First-principles data

At the r²SCAN+D3(BJ) level, trigonal InSbSe3 (P3m1, no. 156) (remark: doubtful) shows a conduction-band effective mass of 0.29 mₑ.
At the HSE06 hybrid DFT level, tetragonal zirconium dioxide (I4_1/amd, no. 141) (in the PbO2 lattice) shows an average nearest-neighbor distance ⟨dNN⟩ of 2.146 Å and an avg. NN distance at the Zr site (6 neighbors) of 2.159 Å.
According to HSE06 hybrid DFT, wurtzite-derived Mg2PN3 (uniaxial strain ∥ [001]: +0.75%) has a calculated energy gap of 5.12 eV. As measured, unstrained Mg2PN3 (Cmc21) has a band gap of 5.0 eV (powder, diffuse reflectance).
According to r2SCAN meta-GGA, monoclinic Ge2Sn3C3 (Pm, no. 6) (uniaxial strain ∥ [100]: +0.75%) has a mean atomic volume of 18.0 A^3/atom.
At the TM level, tetragonal PbCoLa (P4/nmm, no. 129) shows a net magnetization of 0.47 μB/atom.
At the r²SCAN+rVV10 level, monoclinic VPt2S6 (C2/m, no. 12) shows a net magnetization of 0.11 μB/atom.
At the TASK level, rhombohedral LaCsS2 (R-3m, no. 166) (remark: doubtful) shows a direction-averaged hole mass mh (harmonic mean) of 1.197 mₑ.
At the evGW@r²SCAN level, orthorhombic HfNa2Cs2S4 (C222, no. 21) shows a calculated energy gap of 5.44 eV.
At the HSE06 hybrid DFT level, monoclinic Be2CsI5 (C2, no. 5) shows a speed of sound (shear waves, polycrystal) of 1.125 km/s and a Debye temperature (elastic) of 108.5 K.
According to DFT (PBEsol), rhombohedral lithium hydroxide (R3m, no. 160) has a VRH shear modulus G of 25.21 GPa, a Young's modulus (Voigt–Reuss–Hill average) of 64.89 GPa, an elastic tensor component C11 of 96.08 GPa, an elastic tensor component C12 of 44.38 GPa and an elastic tensor component C13 of 17.62 GPa.
At the PET-MAD-S 1.6 (machine-learned potential) level, TaNb3B4 (Pm-3m) (+1.6% uniaxial strain along [110]) shows a mean atomic volume of 12.4 A^3/atom.
At the DFT (PBEsol) level, Co3Cu3Bi2 (Amm2) shows a DOS within ~0.2 eV of EF of 1.091 states/eV per atom, a DOS spin polarization near EF of -63.08 % and a maximum spin magnetic moment on a single atom of 1.440 μ_B.
At the DFT (PBEsol) level, cubic uranium arsenide (Pm-3m, no. 221) shows a mean atomic volume of 20.5 A^3/atom. When UAs (Fm-3m) is measured, the volume is 23.96 Å³/atom (diffraction).
At the GW (G₀W₀@PBEsol) level, rocksalt scandium monoselenide (biaxially strained by -3% in the (111) plane) shows a calculated energy gap of 0.00 eV.
At the DFT (PBEsol) level, rhombohedral Sn2SrBaCl12 (R-3m, no. 166) shows a direction-averaged hole mass mh (harmonic mean) of 2.848 mₑ.
According to r2SCAN meta-GGA, trigonal Ti5HfC4 (P3m1, no. 156) (external pressure of 4 GPa) has a DOS within ~0.2 eV of EF of 0.293 states/eV per atom.
At the SevenNet-0+D3(BJ) (machine-learned potential) level, tetragonal selenium(IV) oxide (P4_2/mbc, no. 135) shows a mean atomic volume of 14.7 A^3/atom. Experimentally, it has a volume of 14.75 Å³/atom (286 K, diffraction).
At the DFT (PBEsol) level, Mg4SiGeO8 (F-43m) shows a mean atomic volume of 9.7 A^3/atom.
According to r²SCAN+rVV10, orthorhombic Pd2CoTi3Ge3 (Amm2, no. 38) (+1% (001) biaxial strain, out-of-plane dimension fixed) has a DOS within ~0.2 eV of EF of 0.763 states/eV per atom.
According to r2SCAN meta-GGA, rhombohedral CdPbSTe (R3m, no. 160) (biaxially strained by -1.5% in the (0001) plane) has an elastic strain energy of 3.677 meV per atom and a mean in-plane stress σ∥ (positive = tensile) of -1.378 GPa.
At the SG4 level, LiCaLuF6 (P3) (+0.8% uniaxial strain along [1-100]) (remark: doubtful: the differences between the cells may be largely numerical noise or rounding) shows a conduction-band effective mass of 0.55 mₑ.
At the r2SCAN meta-GGA level, ZnRhSi2 (Pmmn) shows a calculated energy gap of 0.00 eV.
According to PET-OMat-S (machine-learned potential), Mn5Ga2Si (I4/mmm) has an E_form of -0.21 eV per atom.
At the GLLB-SC level, monoclinic GeSi13 (Cm, no. 8) shows a direction-averaged hole mass mh (harmonic mean) of 0.231 mₑ.